Computed values

1. Cu3IrGa8 (Pm-3m): LDA theoretical band-gap energy 0.00 eV
2. alpha-elemental nitrogen (No. 205), at a pressure of 4 GPa: r2SCAN+D3(BJ) theoretical band-gap energy 6.98 eV; vs lab value: N2 (Pa-3): optical gap = 8.5 eV (film, 6 K, VUV absorption)
3. Au4Sc3 (No. 139), cell parameters taken from Sc3Cu4: PBEsol theoretical band-gap energy 0.00 eV
4. In3O6Sc (No. 148), cell parameters taken from Y3ScO6: HSE06 theoretical band-gap energy 2.80 eV
5. AgAlBr3Cl (No. 1): HSE06 theoretical band-gap energy 4.70 eV
6. ordered ZrIrSi0.75Ge0.25 (No. 6), -3% uniaxial deformation along [100]: r2SCAN theoretical band-gap energy 0.00 eV
7. La3NbO7 (Cmcm): DD-PBE0 theoretical band-gap energy 4.74 eV; vs lab value: La3NbO7 (phase not stated): band gap = 3.9 eV (powder)
8. V6O (P-31m), on the lattice of Fe6O: r2SCAN+SOC theoretical band-gap energy 0.00 eV
9. Bi6Ga5In2P (No. 160): r2SCAN theoretical band-gap energy 0.00 eV
10. FeHfHg4 (No. 216): PBEsol+DMFT theoretical band-gap energy 0.00 eV
11. RbNa2Tl3I6 (C2/m): HSE06 theoretical band-gap energy 3.58 eV
12. GeSeTe (No. 71), at a pressure of 1.5 GPa: r2SCAN+D3(BJ)-ATM theoretical band-gap energy 0.00 eV
13. AlAuSc (No. 189): HSE06 theoretical band-gap energy 0.00 eV
14. H3PS4 (No. 8): r2SCAN+D3(BJ) theoretical band-gap energy 3.04 eV
15. AgAuBa2F2Te2 (No. 115): HLE16 theoretical band-gap energy 2.01 eV
16. C2H6Hg2O6Se2 (C2/c), at 6 GPa: RS-DDH theoretical band-gap energy 3.94 eV
17. AgCu4Pt3 (No. 10): TASK theoretical band-gap energy 0.00 eV
18. Ga3Ge2O14Sr3Ta (No. 150), +2% equibiaxial strain in (0001): HSE06 theoretical band-gap energy 5.25 eV
19. Al2CoIr2ReTi2 (No. 115): PBEsol+SOC theoretical band-gap energy 0.00 eV
20. Zn2STe (I-42d): GW (G0W0@r2SCAN) theoretical band-gap energy 2.83 eV; vs lab value: ZnS0.5Te0.5 (alloy): band gap = 2.36 eV
21. NaCuIn2Se4 (C2): HSE06 theoretical band-gap energy 1.34 eV
22. ordered HgTe0.5S0.5 (No. 1): HSE06 theoretical band-gap energy 1.24 eV
23. CaBPO5 (calcium borophosphate) (No. 154): HSE06 theoretical band-gap energy 7.40 eV
24. BaSr2CaMg4Co4Ge8 (I4/mmm): HSE06 theoretical band-gap energy 0.00 eV